First-principles data

| Crystal | Symmetry | Case | Method | Atomic volume [Å^3/atom] | observed |
|---|---|---|---|---|---|
| fluorite-type LaH2 | - | - | GGA-PBE | 15 | volume 15.00 Å³/atom (diffraction) |
| cubic Cu2O | Pn-3m, No. 224 | pressure: 10 GPa | r²SCAN | 12 | Cu2O (Pn-3m) at ambient pressure: volume 12.97 Å³/atom (diffraction) |
| wurtzite BP | - | +0.8% isotropic strain within the (11-20) plane | MACE-MPA-0+D3(BJ) (machine-learned potential) | 12 | unstrained BP (F-43m): volume 11.68 Å³/atom (diffraction) |
| double perovskite TaInBa2O6 | - | - | r²SCAN | 14 | - |
| fluorite CdF2 | Fm-3m | +2.25% biaxial strain in the (001) plane | GGA-PBE | 14 | unstrained CdF2 (Fm-3m): volume 13.03 Å³/atom (diffraction) |
| hexagonal ScY3B8 | P6/mmm, No. 191 | - | GGA-PBEsol | 11 | - |
| rutile SnO2 | - | - | PBEsol+D3 | 12 | volume 11.92 Å³/atom (diffraction) |
| cubic AuCs | Pm-3m, No. 221 | -2.4% isotropic strain within the (110) plane | GGA-PBEsol | 35 | unstrained AuCs (Pm-3m): volume 38.60 Å³/atom (293 K, diffraction) |